When BaS3 (P-421m) is measured, the optical gap is 2.6 eV (give or take 0.1, at room temperature, from a Tauc plot of transmittance, on a polycrystalline film). We ran HISS on orthorhombic barium trisulfide(100) (space group Aea2) (film 6.8 angstroms in thickness) and found that its calculated minimum direct energy gap is 2.750 eV.
Experiment gives bulk As (Cmce) a band gap of 0.29 eV (quoted from a scanning tunnelling study). When a 2D form of gray arsenic (2 layers thick) is calculated with HSEsol, the calculated minimum direct energy gap is 2.188 eV.
We ran DFT-HSE06 on monoclinic disodium cyanamide(010) (space group C2/m) (film 19.8 angstroms in thickness) and found that its calculated minimum direct energy gap is 3.972 eV.
We ran HSE06+D3 on a sheet of Mo2SSeTe2 (space group Cm) (2 layers) and found that its calculated minimum direct energy gap is 1.617 eV.
We ran HSE12s on monoclinic barium orthosilicate(010) (space group P2₁/m) (film 5.7 angstroms in thickness) and found that its calculated minimum direct energy gap is 4.597 eV.
We ran HISS on orthorhombic Rb₂NiAs₂(100) (space group Cmcm) (film 13.5 angstroms in thickness) and found that its calculated minimum direct energy gap is 1.054 eV.
When tetragonal RbNaS (space group P4/nmm) is calculated with sX-LDA, the calculated minimum direct energy gap is 2.794 eV.
We ran DFT-HSE06 on tetragonal LuAgTe₂(100) (space group P-42₁m) (film 13.7 angstroms in thickness) and found that its calculated minimum direct energy gap is 1.565 eV.
Experiment gives Al0.4Ga0.6Sb (alloy, F-43m) a band gap of 1.16 eV (300 K, cast ingot, p-type 8.6e17 to 2.8e18 cm-3, optical). We ran DFT-PBEsol on monoclinic Ga₃Al₂Sb₅(100) (space group C2) (film 9.7 angstroms in thickness) and found that its calculated minimum direct energy gap is 0.705 eV.
We ran HISS+SOC on a sheet of Ga4Se3S (space group C2/m) (2 layers) and found that its calculated minimum direct energy gap is 2.786 eV and its directional harmonic mean hole mass ⟨1/mh*⟩⁻¹ is 5.884 m0.
When monoclinic CsAlSe₂(001) (space group C2/c) (film 5.5 angstroms in thickness) is calculated with HSEsol, the calculated minimum direct energy gap is 3.458 eV.
When orthorhombic HgZn₂Te₃(010) (space group Imm2) (film 6.6 angstroms in thickness) is calculated with HISS+SOC, the calculated minimum direct energy gap is 2.253 eV.
When trigonal KLiPdCl₆(11-20) (space group P312) (film 9.4 angstroms in thickness) is calculated with HISS, the calculated minimum direct energy gap is 1.037 eV.
We ran HSE06+D3(BJ) on a 2D form of trigonal SbTeCl (space group P3m1) (2 layers thick) and found that its calculated minimum direct energy gap is 1.202 eV and its directional harmonic mean hole mass ⟨1/mh*⟩⁻¹ is 1.043 m0.
We ran DFT-HSE06 on monoclinic potassium dichloroiodate(001) (space group C2/c) (film 13.0 angstroms in thickness) and found that its calculated minimum direct energy gap is 3.613 eV.
When monoclinic InGa₃Al₂N₆(100) (space group C2) (film 14.4 angstroms in thickness) is calculated with DFT-PBEsol, the calculated minimum direct energy gap is 1.617 eV.